Compound	Space group	Case	Theory	Remark	Result	lab value
NiRuY2	Fm-3m, #225	(110) surface plane, 7.1 Å film	HSE06	-	calculated band gap 0.00 eV	-
PdAu	C2/m	neutral Pd vacancy, 36-atom cell, Pd-rich	r2SCAN	-	formation energy 1.01 eV	-
trirutile-type nickel tantalate	-	Cu_{Ni}, 1 in 4	PBEsol+DMFT	-	largest lasting moment of a d shell in the paramagnet 1.856 μB; largest instantaneous moment of a d shell 1.899 μB	-
Zr3Fe2Si4	-	(010) surface slab, about 8 Å thick (on the ordered crystal's own axes), with Co for the outermost Fe	HSE06	-	density of states within about 0.2 eV of the Fermi level 0.285 states/eV per atom; spin polarisation near the Fermi level -2.61 %; largest spin moment on one atom 2.268 μB	-
ordered Cd0.5Hg0.5S	Pna21, #33	(100) surface plane, 7.2 Å film	PET-MAD-S 1.6 (machine-learned potential)	-	surface energy 0.30 J/m²	-
Ga2V2Nb	P4/mbm, #127	neutral Vac_{Ga}, 30-atom cell	r2SCAN	-	density of states within about 0.4 eV of the Fermi level 0.715 states/eV per atom	-
SnInMg14	P4/mmm, #123	Ga_{Mg} (site 2 of 5), 1 in 28	PET-OMat-S (machine-learned potential)	-	substitution energy -0.24 eV	-
Pt2Mg5	C2/c, #15	-	SevenNet-l3i5 (machine-learned potential)	-	bulk modulus 56 GPa	-
Pd4TaMg3	P4/mmm, #123	Hf_{Ta}, 1 in 4	r2SCAN+D3(BJ)-ATM	-	density of states within about 0.4 eV of the Fermi level 0.418 states/eV per atom	-
Zr2HfS6	P-31m, #162	-	r2SCAN+D3(BJ)	-	volume 22.5 Å³ per atom	-
Al3Y9N2	P-3m1, #164	neutral V_{Y} (13-fold site), 28-atom cell, from the pure elements	PBEsol	-	formation energy 2.06 eV	-
Zr2ScP	Cmcm, #63	(010) surface plane, 10.4 Å film	PBEsol	-	surface energy 1.61 J/m²	-
Al3Zn4AuLa2	P-4m2, #115	neutral V_{Al} (5-fold site), 30-atom cell	r2SCAN	-	mean outward shift of the defect site's first shell of neighbours -0.112 Å; largest shift of a host atom 0.434 Å	-
In2FeO4	I41/amd, #141	neutral V_{Fe}, 28-atom cell	r2SCAN	doubtful	density of states within about 0.4 eV of the Fermi level 0.129 states/eV per atom	-
Ru4FeAl5	P4/mmm	(110) surface, 4.2 Å film	PBEsol+DMFT	-	largest lasting moment of a d shell in the paramagnet 1.804 μB; largest instantaneous moment of a d shell 2.297 μB	-
TeP2O6F2	P-3, #147	-	r2SCAN+D3(BJ)	-	calculated widest gap near the Fermi level 4.282 eV; calculated gap between filled and empty levels 4.282 eV	-
K2S2O5	P21/m, #11	(010) surface plane, 12.3 Å film	PBEsol	-	ionization potential 5.68 eV	-
Y3LaAs4	Cmmm, #65	-	r2SCAN	-	density of states within about 0.4 eV of the Fermi level 0.082 states/eV per atom	-
Ti4N2AsSb	P-6m2, #187	Ge_{As}, 1 in 4	OFR2	doubtful: it includes the strain energy of another functional's geometry	substitution energy 0.84 eV	-
MgGeO3	P21/m	-	MACE-MPA-0+D3(BJ) (machine-learned potential)	-	bulk modulus 63 GPa	MgGeO3 (ilmenite, R-3): bulk modulus = 187 GPa
SnCu2Pd2	C2/m, #12	(110) surface plane, 10.1 Å film	mBEEF	doubtful: it includes the strain energy of another functional's geometry	surface energy 1.30 J/m²	-
Al2ZnNiIr2Zr3	Amm2, #38	-	HSE06	-	calculated band gap 0.00 eV	-
Pd3Ru3Ta2	Pmmm, #47	Ni_{Pd} (next to 2 Pd, 6 Ru and 4 Ta), 1 in 12	r2SCAN+rVV10	-	substitution energy 0.17 eV	-
CaZnIn	Pnma	Ga substituting for In, 1 in 8	PBEsol	-	density of states within about 0.4 eV of the Fermi level 0.422 states/eV per atom	-